{"compound": "β-VAgO3", "space_group": "C2/m", "method": "the learned potential PET-OMATPES, at its own relaxed structure and not DFT's", "volume after relaxation with a machine learning potential [Å³ per atom]": 13.48, "formation energy from a machine learning potential at its own optimized geometries [eV atom⁻¹]": -1.766, "MLIP energy above competing phases (MLIP-relaxed structures) [meV per atom]": 34, "lab value": "VAgO3 (C2/c): volume 14.08 Å³/atom (diffraction)"}
{"compound": "orthorhombic PbNa2", "space_group": "Cmcm", "method": "the learned potential PET-MAD, at its own relaxed structure and not DFT's", "volume after relaxation with a machine learning potential [Å³ per atom]": 27.90, "formation energy from a machine learning potential at its own optimized geometries [eV atom⁻¹]": -0.262, "MLIP energy above competing phases (MLIP-relaxed structures) [meV per atom]": -13}
{"compound": "hexagonal W2N3", "space_group": "P6_322", "method": "the learned potential PET-MAD, at its own relaxed structure and not DFT's", "volume after relaxation with a machine learning potential [Å³ per atom]": 10.84, "formation energy from a machine learning potential at its own optimized geometries [eV atom⁻¹]": -0.479, "MLIP energy above competing phases (MLIP-relaxed structures) [meV per atom]": 9}
{"compound": "monoclinic AlLaSr", "space_group": "P2_1/m", "method": "the learned potential PET-MAD, at its own relaxed structure and not DFT's", "volume after relaxation with a machine learning potential [Å³ per atom]": 35.51, "formation energy from a machine learning potential at its own optimized geometries [eV atom⁻¹]": -0.230, "MLIP energy above competing phases (MLIP-relaxed structures) [meV per atom]": 74}
{"compound": "orthorhombic ZnBa2O3", "space_group": "Cmcm", "method": "the learned potential PET-MAD, at its own relaxed structure and not DFT's", "volume after relaxation with a machine learning potential [Å³ per atom]": 18.16, "formation energy from a machine learning potential at its own optimized geometries [eV atom⁻¹]": -2.440, "MLIP energy above competing phases (MLIP-relaxed structures) [meV per atom]": 51, "lab value": "ZnBa2O3 (C2/c): volume 17.36 Å³/atom (diffraction)"}
{"compound": "orthorhombic Cr11Si8", "space_group": "Pnma", "method": "the learned potential PET-OMATPES, at its own relaxed structure and not DFT's", "volume after relaxation with a machine learning potential [Å³ per atom]": 12.09, "formation energy from a machine learning potential at its own optimized geometries [eV atom⁻¹]": -0.326, "MLIP energy above competing phases (MLIP-relaxed structures) [meV per atom]": 10}
{"compound": "monoclinic YLaS4", "space_group": "Pc", "method": "the learned potential PET-MAD, at its own relaxed structure and not DFT's", "volume after relaxation with a machine learning potential [Å³ per atom]": 24.92, "formation energy from a machine learning potential at its own optimized geometries [eV atom⁻¹]": -2.031, "MLIP energy above competing phases (MLIP-relaxed structures) [meV per atom]": 54}
{"compound": "triclinic InGe", "space_group": "P-1", "method": "the learned potential PET-MAD, at its own relaxed structure and not DFT's", "volume after relaxation with a machine learning potential [Å³ per atom]": 25.37, "formation energy from a machine learning potential at its own optimized geometries [eV atom⁻¹]": 0.020, "MLIP energy above competing phases (MLIP-relaxed structures) [meV per atom]": 20}
{"compound": "hexagonal Al2Mo", "space_group": "P6_222", "method": "the learned potential PET-MAD, at its own relaxed structure and not DFT's", "volume after relaxation with a machine learning potential [Å³ per atom]": 15.14, "formation energy from a machine learning potential at its own optimized geometries [eV atom⁻¹]": -0.228, "MLIP energy above competing phases (MLIP-relaxed structures) [meV per atom]": 124}
{"compound": "hexagonal Sn2Zn3Ir2", "space_group": "P6_3/mmc", "method": "the learned potential PET-MAD, at its own relaxed structure and not DFT's", "volume after relaxation with a machine learning potential [Å³ per atom]": 16.83, "formation energy from a machine learning potential at its own optimized geometries [eV atom⁻¹]": -0.099, "MLIP energy above competing phases (MLIP-relaxed structures) [meV per atom]": 210}
{"compound": "Bi2O3", "space_group": "Cmce", "method": "the learned potential PET-MAD, at its own relaxed structure and not DFT's", "volume after relaxation with a machine learning potential [Å³ per atom]": 17.30, "formation energy from a machine learning potential at its own optimized geometries [eV atom⁻¹]": -1.226, "MLIP energy above competing phases (MLIP-relaxed structures) [meV per atom]": 57, "lab value": "Bi2O3 (P-421c): volume 16.91 Å³/atom (diffraction); Bi2O3 (P21/c): formation enthalpy -573.9 kJ/mol"}
{"compound": "triclinic LuBa2O5", "space_group": "P1", "method": "the learned potential PET-MAD, at its own relaxed structure and not DFT's", "volume after relaxation with a machine learning potential [Å³ per atom]": 17.02, "formation energy from a machine learning potential at its own optimized geometries [eV atom⁻¹]": -2.644, "MLIP energy above competing phases (MLIP-relaxed structures) [meV per atom]": 116}
{"compound": "orthorhombic ZnBiLaO4", "space_group": "P2_12_12_1", "method": "the learned potential PET-MAD, at its own relaxed structure and not DFT's", "volume after relaxation with a machine learning potential [Å³ per atom]": 15.78, "formation energy from a machine learning potential at its own optimized geometries [eV atom⁻¹]": -2.224, "MLIP energy above competing phases (MLIP-relaxed structures) [meV per atom]": 69}
{"compound": "orthorhombic W5SrSi3", "space_group": "Cmcm", "method": "the learned potential PET-MAD, at its own relaxed structure and not DFT's", "volume after relaxation with a machine learning potential [Å³ per atom]": 17.75, "formation energy from a machine learning potential at its own optimized geometries [eV atom⁻¹]": -0.031, "MLIP energy above competing phases (MLIP-relaxed structures) [meV per atom]": 197}
{"compound": "Cr2SiOSe4", "space_group": "P-1", "method": "the learned potential PET-OMATPES, at its own relaxed structure and not DFT's", "volume after relaxation with a machine learning potential [Å³ per atom]": 18.84, "formation energy from a machine learning potential at its own optimized geometries [eV atom⁻¹]": -0.980, "MLIP energy above competing phases (MLIP-relaxed structures) [meV per atom]": 259}
{"compound": "orthorhombic HfLaSbO5", "space_group": "Cmcm", "method": "the learned potential PET-MAD, at its own relaxed structure and not DFT's", "volume after relaxation with a machine learning potential [Å³ per atom]": 15.47, "formation energy from a machine learning potential at its own optimized geometries [eV atom⁻¹]": -3.005, "MLIP energy above competing phases (MLIP-relaxed structures) [meV per atom]": 91}